First-principles data

SmCrO₃ [No. 62] / B3LYP (remark: 4f levels left out) / calculated smallest valence-to-conduction band separation at the same k-point: 4.54 eV
tetragonal Zn₃P₂, structure from r2SCAN relaxation / r2SCAN0 / calculated smallest valence-to-conduction band separation at the same k-point: 2.05 eV; vs experiment: band gap 1.5 eV
ZnSnSb₂ [No. 122] / r2SCANh / calculated smallest valence-to-conduction band separation at the same k-point: 0.63 eV; vs experiment: band gap 0.4 eV (chalcopyrite)
chalcopyrite AgAlS2 [I-42d], on the r2SCAN structure / DD-RSH-CAM with spin-orbit coupling / calculated smallest valence-to-conduction band separation at the same k-point: 3.86 eV; vs experiment: band gap 3.13 eV (chalcopyrite)
Bi₄GeTe₇ [No. 164], lattice parameters and atomic positions from r2SCAN+rVV10 / evGW0 / calculated smallest valence-to-conduction band separation at the same k-point: 0.99 eV; vs experiment: band gap 0.21 eV (powder, temperature dependence of resistivity in the intrinsic region)
PtAs2 [Pa-3] / HSE06+D3 / calculated smallest valence-to-conduction band separation at the same k-point: 1.56 eV
CoP₂ [No. 14], structure from r2SCAN relaxation / mBJ / calculated smallest valence-to-conduction band separation at the same k-point: 0.49 eV; vs experiment: band gap 0.34 eV (powder, temperature dependence of resistivity)
CaAlSiN3 [Cc] / B3LYP / calculated smallest valence-to-conduction band separation at the same k-point: 5.17 eV; vs experiment: CaAlSiN3 (orthorhombic, Cmc21): band gap 4.91 eV
RbSc(SeO₃)₂ [No. 186], structure from r2SCAN relaxation / G₀W₀@HSE06 / calculated smallest valence-to-conduction band separation at the same k-point: 7.86 eV; vs experiment: optical gap 4.9 eV (298 K, UV-vis diffuse reflectance)
AsI₃ [No. 148], lattice parameters and atomic positions from r2SCAN+rVV10 / G₀W₀@r2SCAN, plus r2SCAN's shift by spin-orbit coupling / calculated smallest valence-to-conduction band separation at the same k-point: 2.95 eV
LuFeO₃ orthoferrite, using the r2SCAN+U-optimized structure / HSE06 / calculated smallest valence-to-conduction band separation at the same k-point: 3.70 eV; vs experiment: optical gap 2.06 eV (orthorhombic perovskite, powder, UV-visible absorbance)
Na₃MoO₄Cl [No. 129] / HSE06 / calculated smallest valence-to-conduction band separation at the same k-point: 6.07 eV
AgBiP2S6 [P-1], on the r2SCAN+rVV10 structure / an optimally tuned hybrid with spin-orbit coupling / calculated smallest valence-to-conduction band separation at the same k-point: 2.02 eV; vs experiment: band gap 1.7 eV (powder, 295 K, diffuse reflectance)
tetragonal RbH₂PO₄ / revTPSS / calculated smallest valence-to-conduction band separation at the same k-point: 5.86 eV
Cs₂In₂(Te₄O₁₀)(TeO₃)₂ [No. 2] / PBE0 / calculated smallest valence-to-conduction band separation at the same k-point: 5.24 eV
Sr2CdGe2OS6 [P-421m] / r2SCAN0 / calculated smallest valence-to-conduction band separation at the same k-point: 4.75 eV; vs experiment: band gap 3.13 eV (tetragonal)
Dy-211 (BaDy₂CuO₅) / PBEsol (remark: 4f levels left out) / calculated smallest valence-to-conduction band separation at the same k-point: 0.77 eV
zircon-type HoVO₄ / MS2 (remark: 4f levels left out) / calculated smallest valence-to-conduction band separation at the same k-point: 3.23 eV; vs experiment: band gap 3.79 eV (optical absorption)
CsCuZrS₃ [No. 63], structure from r2SCAN relaxation / HISS / calculated smallest valence-to-conduction band separation at the same k-point: 1.89 eV; vs experiment: band gap 1.42 eV (diffuse reflectance)
orthorhombic SiP / PBE0 / calculated smallest valence-to-conduction band separation at the same k-point: 3.11 eV; vs experiment: band gap 1.71 eV
CsBa2SnS4Cl [P21/c] / HSE06, corrected for spin-orbit coupling / calculated smallest valence-to-conduction band separation at the same k-point: 3.74 eV
cubic Cs₂AgBiCl₆ / optB86b-vdW / calculated smallest valence-to-conduction band separation at the same k-point: 2.73 eV
LiSrAl3N4 [P-1], on the r2SCAN structure / G₀W₀@r2SCAN / calculated smallest valence-to-conduction band separation at the same k-point: 5.11 eV
CsCu2I3 [Cmcm] / r²SCAN / calculated smallest valence-to-conduction band separation at the same k-point: 2.35 eV